| formula | symmetry | case | theory | remark | result | experimental value |
|---|---|---|---|---|---|---|
| Mn4Ni5 | I4/mmm | - | MACE-MPA-0 (machine-learned potential) | not the ground state | elastic stiffness constant C$_{44}$ 123.2 GPa; Poisson's ratio (Hill) 0.185; polycrystalline P-wave velocity 5.199 km/s; speed of sound (shear waves, polycrystal) 3.233 km/s; Debye temperature Θ$_D$ from the average sound velocity 465.8 K | - |
| AuLuO$_2$ | R$\bar{3}$m | - | hybrid DFT (HSE06) | - | volume per atom 15.9 A^3/atom | - |
| Ni$_4$Co$_3$Fe$_8$Mn | P4mm | - | PBEsol+DMFT | - | calculated electronic band gap 0.00 eV | - |
| CuCoSe2 | P-4m2 | - | rVV10 | not the ground state; without LO-TO splitting | ω$_{max}$(Γ) 238 cm-1 | - |
| diiron carbide | I4/mcm | - | PBEsol+SOC | - | net magnetization 1.06 μB per atom | Fe2C (ε): saturation moment per atom = 1.15 μB |
| 3R-molybdenum disulphide | - | [11$\bar{2}$0]–[0001] shear strain: +6.75% | TASK | - | hole effective mass (harmonic mean over directions) 0.730 mₑ | unstrained MoS2 (2H, P63/mmc): hole mass = 0.8 m_e (in the basal plane, 20 K, ARPES) |
| Ti$_4$PbZnN$_2$ | P$\bar{6}$m2 | - | WC | - | calculated electronic band gap 0.00 eV | - |
| Bi$_2$PrZn$_3$ | P$\bar{3}$m1 | biaxially strained by +3.6% in the (0001) plane, cell otherwise fixed | PET-OMat-S (machine-learned potential) | - | E(ε) − E(0) 18.48 meV per atom; average of the two in-plane principal stresses (tension taken as positive) 3.003 GPa | - |
| 4H-ZnS | P63mc | +3.6% shear strain between [0001] and [1-100] | DFT (r2SCAN) | - | hole effective mass (harmonic mean over directions) 0.472 mₑ; E(ε) − E(0) 2.448 meV per atom; shearing stress 1.095 GPa | unstrained ZnS (phase not stated): hole mass = 0.57 m_e (average weighted mass) |
| CoNb$_{15}$ | Cmmm | - | DFT (r2SCAN) | - | average DOS within approximately ±0.4 eV of the Fermi level 1.159 states/eV per atom | - |
| Li$_2$NaCs$_2$Br$_5$ | P1 | P1 ordering | DFT (PBEsol) | - | hole effective mass (harmonic mean over directions) 1.347 mₑ; energy relative to the C2/m ordering 20.42 meV per atom | - |
| C2H5O3Re | P21/c | - | PET-OMat-S+D3(BJ) (machine-learned potential) | - | volume per atom 11.0 A^3/atom | volume = 11.16 Å³/atom (150 K, diffraction) |
| Co$_6$Mo$_7$ | R$\bar{3}$m | [1$\bar{1}$00] axis strained uniaxially by +4.5% | CHGNet 0.3.0 (machine-learned potential) | - | E(ε) − E(0) 11.49 meV per atom; uniaxial tensile stress (negative in compression) 6.263 GPa | - |
| Pt$_2$Ni$_3$Co$_5$ | Amm2 | - | hybrid DFT (HSE06) | - | average DOS within approximately ±0.2 eV of the Fermi level 0.292 states/eV per atom; electron spin polarization in an energy window around E$_F$ -26.31 %; highest spin moment of any atom 2.219 μB | - |
| Mn$_2$PdFeN | P4/mmm | - | DFT (PBEsol) | - | average DOS within approximately ±0.2 eV of the Fermi level 1.048 states/eV per atom; electron spin polarization in an energy window around E$_F$ -11.22 %; highest spin moment of any atom 2.755 μB; MAE (positive for easy axis) 0.023 meV per atom; K$_u$ 0.337 MJ/m³; orbital moment m$_{orb}$ of the most strongly magnetic element 0.010 μB | - |
| TiGeO$_4$ | I4$_1$/amd | same cell size and shape as ZrGeO$_4$ | DFT (PBEsol) | doubtful | speed of sound (shear waves, polycrystal) 3.404 km/s; Debye temperature Θ$_D$ from the average sound velocity 497.6 K | - |
| InY$_3$S$_6$ | Cmc2$_1$ | [100] axis strained uniaxially by -1.5% | hybrid DFT (HSE06) | - | length of lattice vector a 10.52 Å; unit-cell edge length b 13.41 Å; unit-cell edge length c 6.596 Å; ρ 4.094 g cm⁻³; average distance from each atom to its closest neighbor 2.569 Å; shortest S nearest-neighbour distance 2.422 Å | - |
| ZrVS3Se | Pm | -0.75% uniaxial strain along [010] | vdW-DF | - | average DOS within approximately ±0.2 eV of the Fermi level 0.500 states/eV per atom; electron spin polarization in an energy window around E$_F$ 87.65 %; highest spin moment of any atom 1.159 μB | - |
| Ga$_2$Y$_2$Se | R$\bar{3}$m | biaxially strained by -3% in the (0001) plane | DFT (r2SCAN) | - | calculated electronic band gap 0.00 eV | - |
| ordered Mg$_{0.125}$Hg$_{0.875}$Te | I$\bar{4}$2m | same cell size and shape as MgCd$_7$Te$_8$ | TM | - | calculated electronic band gap 0.00 eV | - |
| InFeY$_3$S$_7$ | P6$_3$ | - | hybrid DFT (HSE06) | - | calculated electronic band gap 2.95 eV | - |
| Ga$_2$AlHf | P4/mmm | - | DFT (r2SCAN) | - | bulk modulus B 110 GPa | - |
| Ru$_2$NbTi$_3$ | P4/mmm | same cell size and shape as Ti$_3$NbCo$_2$ | DFT-LDA | - | average DOS within approximately ±0.2 eV of the Fermi level 0.571 states/eV per atom | - |
| Al$_5$N$_2$PAs$_2$ | R3m | - | rSCAN | - | average DOS within approximately ±0.2 eV of the Fermi level 0.037 states/eV per atom | - |